Within r2SCAN, EuAu5 in P6/mmm is found to have a largest atomic magnetic moment of 6.86 Bohr magnetons, a saturation magnetic polarisation Js of 0.66 T, an unsigned degree of spin polarisation at EF of 31 % and a min(E_non-FM) − EFM of 6 meV per magnetic atom. Experiment gives it an ordered moment of 7 μB (single crystal, for Eu, 2 K, saturation magnetisation) and a saturation moment per atom of 1.167 μB (single crystal, 2 K, saturation magnetisation).

Within r2SCAN, Mn₈Ni₆Ge₃ in #221 is found to have a volume of 14.0 Å^3/atom.